monoclinic K₃SmAs₂S₈ (C2/c) by r2SCAN0 (remark: 4f levels left out) => computed band gap 3.8 eV [experiment: band gap = 2.2 eV (UV/vis/NIR spectroscopy)]
hexagonal Bi₃(TeO₆)(BO₃) (P6₃) by PBEsol => computed band gap 2.7 eV
rhombohedral SnP₂S₆ (R3), geometry: r2SCAN-rVV10 by PBE0 => computed band gap 2.9 eV [experiment: band gap = 2.3 eV (layered rhombohedral R3, single crystal, UV-Vis-NIR transmission)]
clausthalite (PbSe), geometry: r2SCAN-rVV10 by DD-r2SCANH (remark: without spin–orbit coupling, which may invert its bands) => computed band gap 0.8 eV [experiment: band gap = 0.27 eV (powder, diffuse reflectance)]
monoclinic K₄Ge(P₂S₆)₂ (C2/c) by r2SCANh => computed band gap 3.2 eV [experiment: K4Ge(P2S6)2 (monoclinic): band gap = 3.0 eV (single crystal)]
tetragonal CsAg₅Te₃ (P4₂/mnm), geometry: r2SCAN-rVV10 by PBE0 => computed band gap 1.1 eV
α-Cr by r2SCAN0 => computed band gap 0.5 eV [experiment: band gap = 0 eV (bcc, a metal, no gap)]
diamond-cubic Ge (Fd-3m), on the r2SCAN structure by r2SCANh => computed band gap 0.8 eV
sulvanite Cu3NbS4 (P-43m), on the r2SCAN structure by r2SCAN+DMFT at 600 K with a fixed double counting, paramagnetic => computed band gap 1.9 eV
parawollastonite-type CdSiO₃ by HSEsol => computed band gap 4.4 eV [experiment: band gap = 5.1 eV (powder, 10 K, synchrotron UV-VUV luminescence excitation edge)]
tetragonal CsPb₂Br₅ by SCAN => computed band gap 3.3 eV [experiment: optical gap = 3.4 eV (tetragonal layered, single crystal, UV-vis absorption)]
orthorhombic CsPbI₂Br (Pnma), geometry: r2SCAN-rVV10 by evGW0 => computed band gap 3.4 eV